trigonal BaCu2GeS4 (P3_121, #152), with r2SCAN cell and atomic positions / HSE06 / theoretical band gap: 2.4 eV; vs experimental value: band gap 2.47 eV (powder)
orthorhombic SrPbO3, with r2SCAN cell and atomic positions / B3LYP / theoretical band gap: 1.7 eV; vs experimental value: band gap 1.76 eV (optical)
orthorhombic Tl3PS4 (Pnma, #62), structure relaxed with r2SCAN+rVV10 / r2SCAN0 / theoretical band gap: 3.5 eV; vs experimental value: band gap 2.2 eV (from P K emission and absorption edges, error 0.3 eV, X-ray emission and absorption)
YSAG (Y3Sc2Al3O12), with r2SCAN cell and atomic positions / HISS / theoretical band gap: 7.0 eV; vs experimental value: band gap 6.0 eV (garnet, 298 K)
cubic diamond (C) / revTPSS / theoretical band gap: 4.0 eV; vs experimental value: band gap 5.33 eV (diamond)
1T-PtS2 / PBE+D3 / theoretical band gap: 0.0 eV; vs experimental value: band gap 0.95 eV (layer-type structure)
orthorhombic CsBi3Se5 (Pnma, #62), structure relaxed with r2SCAN+rVV10 / HSE06 / theoretical band gap: 1.5 eV
tetragonal Eu2ZnGe2OS6 (P-42_1m, #113), with r2SCAN cell and atomic positions / r2SCAN0 / theoretical band gap: 2.9 eV; vs experimental value: band gap 2.35 eV (powder, diffuse reflectance)
galenobismutite (PbBi2S4) / BLYP (remark: it relaxed far from the starting structure) / theoretical band gap: 1.2 eV
Rb(H2SeO3)(HSeO3) (P212121) / PBE / theoretical band gap: 4.2 eV; vs experimental value: optical gap 4.84 eV (single crystal, 293 K, optical absorption edge)
Y2Mo4O15 (P21/c), on the r2SCAN structure / B3LYP / theoretical band gap: 5.1 eV; vs experimental value: optical gap 3.5 eV (roughly, from a Tauc plot for an indirect gap, at an unstated temperature, by diffuse reflectance, on a powder)
NaCl-type CsF / BLYP / theoretical band gap: 5.2 eV; vs experimental value: band gap 9.9 eV